Simulation summary

the GaAlNAs (11-20) surface in R3m (film thickness 7.1 Å) was studied in PW91, where its CBM depth below vacuum equals 4.1 eV.
Within DFT-PBEsol, the (100) surface of zirconium titanate (ZrTiO4) in C2/m (film thickness 18.2 Å) is found to have an E_vac − E_VBM of 7.4 eV.
A neutral vacant S site (site 3 of 3) in TiSn3S7Te in R3m (relative to the pure elements, supercell of 24 atoms) was studied in DFT-PBE, where its formation enthalpy equals 1.1 eV.
A N substitutional on O (site 4 of 4) in Ba2SrHf3O9 in Cmmm (1 in every 18 substituted) was studied in SevenNet-l3i5+D3(BJ) (machine-learned potential), where its energy of substitution equals 5.3 eV.
A freestanding sheet of epsilon-indium(II) selenide in P-6m2 (3-layer-thick film) was studied in HSE06@PBE, where its computed direct band gap equals 1.370 eV. Experiment gives InSe (P-6m2) an optical gap of 1.9 eV (film, 2 layers, 300 K, photoluminescence).
Within PET-OMat-S (machine-learned potential), NiAgAl2 in C2/m is found to have a lowest optical-branch frequency at the BZ center (negative for an imaginary mode) of 98.21 cm^-1.
A neutral vacant As site (next to 1 Al and 3 In) in In3GaAlAs5 in Cm (relative to the pure elements, supercell of 30 atoms) was studied in DFT-r2SCAN (remark: doubtful), where its formation enthalpy equals 2.8 eV.
Within DFT-PBE, CdFeO2 in I4_122 is found to have a D_calc of 6.108 g cm⁻³, a ⟨d_NN⟩ of 2.002 Å, a length of lattice vector a of 4.548 Å, a cell length c of 10.53 Å, an avg. distance from Fe to its 4 NNs of 1.903 Å and an avg. distance from Cd to its 4 NNs of 2.297 Å.
Within DFT-PBE, CsBa in Pm-3m is found to have an electronic DOS in a window of about ±0.4 eV centered on the Fermi energy of 1.229 states/eV per atom, a Hill-averaged shear modulus G_H of 8.19 GPa, a Young's modulus (Voigt–Reuss–Hill average) of 18.86 GPa, a mixing energy relative to Ba and Cs in the Im-3m structure of 238.4 meV per atom, a ν (Hill average) of 0.151 and a polycrystalline longitudinal elastic wave velocity v_l of 2.425 km s⁻¹.
Within DFT-PBE, the AgIn (11-20) surface in P3m1 (film thickness 9.8 Å) is found to have a computed band gap of 0.0 eV.
the NiCu2 (111) surface in Fm-3m (film thickness 15.9 Å) was studied in DFT-HSE06, where its WF equals 5.0 eV.
The (11-20) surface of PdNiSi4 in R-3m (3.9 Å film) was studied in DFT-PBEsol, where its electronic DOS in a window of about ±0.2 eV centered on the Fermi energy equals 0.373 states/eV per atom.
the Cd3ZnSe2Te2 (010) surface in Cm (film thickness 6.6 Å) was studied in PW91, where its computed direct band gap equals 1.532 eV.
Within DFT-r2SCAN, a neutral vacant Co site in L21 Co2MnGa (relative to the pure elements, supercell of 32 atoms) (remark: doubtful: it includes the strain energy of another functional's geometry) is found to have a formation enthalpy of 1.1 eV.
Within DFT-r2SCAN, a neutral Ge antisite on the Pt site (next to 2 Ge and 4 Si) in Pt2GeSi in Pmma (relative to the pure elements, supercell of 32 atoms) (remark: doubtful: it includes the strain energy of another functional's geometry) is found to have a formation enthalpy of 4.1 eV.
Within DFT-PBE, the (010) surface of BaGa2As2 in P21/c (5.1 Å film) is found to have an E_vac − E_VBM of 3.4 eV.
Within DFT-PBEsol, a neutral vacant As site (site 2 of 3) in Be2Si2As3P in Pm (relative to the pure elements, supercell of 32 atoms) is found to have a formation enthalpy of 2.3 eV.
Within optB88-vdW, a neutral vacant Bi site in rhombohedral bismuth iron oxide in R3c (supercell of 40 atoms) is found to have a computed energy separation between the highest filled and lowest empty states of 0.000 eV.
InAlO3 in Cc was studied in DFT-PBEsol (remark: without LO-TO splitting), where its maximum zone-center phonon frequency (no LO-TO splitting) equals 798 cm^-1.
the GaAl2P3 (100) surface in I-4m2 (film thickness 3.9 Å) was studied in HSE06@PBE, where its computed band gap equals 3.0 eV.
the hexagonal ferrous telluride (10-10) surface (film thickness 3.6 Å) was studied in DFT (LDA), where its electronic DOS in a window of about ±0.2 eV centered on the Fermi energy equals 1.833 states/eV per atom, its near-E_F spin polarization equals -58.42 % and its maximum spin magnetic moment on a single atom equals 2.449 μ_B.
lutetium nickel borocarbide (LuNi2B2C) in I4/mmm was studied in RPBE (remark: doubtful: the average over energy may be far from the value at the Fermi level itself, and can even change the other way), where its electronic DOS in a window of about ±0.4 eV centered on the Fermi energy equals 0.414 states/eV per atom.
Within revTPSS, TaNb2MoAl12 in Pmmm (remark: doubtful: it includes the strain energy of another functional's geometry) is found to have a ΔE_f of -0.4 eV per atom.
SnGeO4 in Pmmm was studied in SevenNet-0 (machine-learned potential), where its ΔE_f equals -1.6 eV per atom.
A freestanding sheet of W3Te2Se4 was studied in DFT-PBEsol (remark: doubtful: the cell and its end members may not have kept one structure), where its alloy formation energy referenced to the corresponding WTe2 and WSe2 sheets equals 8.645 meV per atom.
Within DFT-PBEsol, Pb substituting for Sn in Au6SnGe in Pmm2 (1 in 4) is found to have an electronic DOS in a window of about ±0.4 eV centered on the Fermi energy of 0.288 states/eV per atom.
Within DFT (LDA), a freestanding sheet of NbMoSe4 in Cm (number of layers: 1) is found to have an electronic DOS in a window of about ±0.2 eV centered on the Fermi energy of 0.697 states/eV per atom.
Mn2Fe2Pt5Ni7 in P2 was studied in DFT-PBEsol, where its magnetization M equals 1.2 μB per atom.
A sheet of Ga2SeS in C2/m (1 layer) was studied in DFT (LDA), where its E_vac − E_VBM equals 6.1 eV.
F substituting for O (4-fold site) in M'-YTaO4 in P2/c (1 in 16) was studied in DFT-r2SCAN (remark: doubtful: it includes the strain energy of another functional's geometry), where its energy of substitution equals 1.5 eV.
Within PW91, a Te substitutional on Cl in Na2HCl in R-3m (biaxial ε_∥ = -0.8% in (0001) ({111} in cubic indices), 1/7 substitution) is found to have a total magnetization of the cell of 1 μ_B and a maximum spin magnetic moment on a single atom of 0.332 μ_B.
Within LAK, K3NaBa2Sn2O8 in P1 (remark: doubtful: it includes the strain energy of another functional's geometry) is found to have an alloy formation enthalpy from the C2/m parent compounds K2BaSnO4 and Na2BaSnO4 of 10.44 meV per atom.